First-principles data

C₄H₈N₁₀O₄ (No. 14) by r2SCAN+rVV10 → average electron effective mass 6.00 m0
Dy3ReO7 (C2221) by r²SCAN → K/G 1.95, longitudinal sound velocity vL 5.47 km s⁻¹, vt 3.02 km s⁻¹, average acoustic velocity 3.36 km s⁻¹, Debye temperature 424 K, κ_min 1.2 W m-1 K-1
InPtTa₆ (No. 200) by r²SCAN → mean atoms-in-molecules (AIM) charge on Ta 0.47 e, mean atoms-in-molecules (AIM) charge on Pt -2.10 e, mean atoms-in-molecules (AIM) charge on In -0.74 e
Zn₂PCl (No. 122) by r²SCAN → average electron effective mass 0.22 m0
AuK₂RbO₂ (No. 58) by r2SCAN with spin–orbit coupling → spin-orbit-induced spin splitting in the valence band 0.00 meV, valence-band spin-splitting strength αv 0.00 eV Å, conduction-electron spin splitting 0.00 meV, conduction-band spin-splitting coefficient α 0.00 eV Å
CuSe₃I (No. 166) by r2SCAN+rVV10 → V/N 27 Å³/atom; vs measured: volume = 27.06 Å³/atom (diffraction)
Pd₂Rh₇La₃ (No. 166) by r²SCAN → DOS at EF 0.78 per eV per atom
RhKF₆ (No. 148) by r²SCAN → E above hull 0.0 meV atom⁻¹, cohesion energy 3.51 eV/atom, calculated density 3.71 g/cm³
Na2VF6 (C2/m) by r2SCAN+U shifted to the HSE06 gap → refractive index at 589 nm for light polarized at 43° to a 1.51, n (λ = 589 nm, E at 43° to c) 1.53, refractive index along the b axis at 589 nm 1.53
RuLaGeN (No. 129) by r²SCAN → electron occupation of the 5d subshell per lanthanum atom 1.5, normalized first moment of the occupied La 5d projected density of states about EF -3.28 eV, electron occupation of the 4f subshell per lanthanum atom 0.2, normalized first moment of the occupied La 4f projected density of states about EF -2.50 eV, electron occupation of the 4d subshell per ruthenium atom 7.5, normalized first moment of the occupied Ru 4d projected density of states about EF -2.33 eV
Mn₂HgCs₃Br₉ (No. 160) by r2SCAN+U+rVV10 shifted to the HSE06 gap → long-wavelength refractive index 1.93, high-frequency dielectric constant 3.71, index of refraction n for 589 nm light 2.01, long-wavelength refractive-index anisotropy 0.007, Δn at 589 nm 0.022, energy at which direct absorption first reaches 1 per micrometre 2.48 eV
Am₂NpN₄ (No. 55) by r²SCAN → DOS at EF 0.26 per eV per atom
SnNi (No. 55) by r²SCAN (remark: metallic, and in good metals electrons carry most of the heat) → K/G 2.15, longitudinal sound velocity vL 4.83 km s⁻¹, vt 2.59 km s⁻¹, average acoustic velocity 2.89 km s⁻¹, Debye temperature 339 K, κ_min 0.86 W m-1 K-1
Nb₃CuSe₆ (No. 193) by r²SCAN → V/N 20 Å³/atom
RhLa₂CaBa (No. 123) by r²SCAN → L* 77, CIELAB red-green coordinate a* -1, CIELAB b* 3, CIELAB chroma 4
Mg16AuZn12 (Cm) by r²SCAN → nearest-neighbour Zn–Zn distance 2.56 Å, NN Mg–Au separation 2.75 Å, NN Mg–Zn separation 2.75 Å, nearest-neighbour Mg–Mg distance 2.94 Å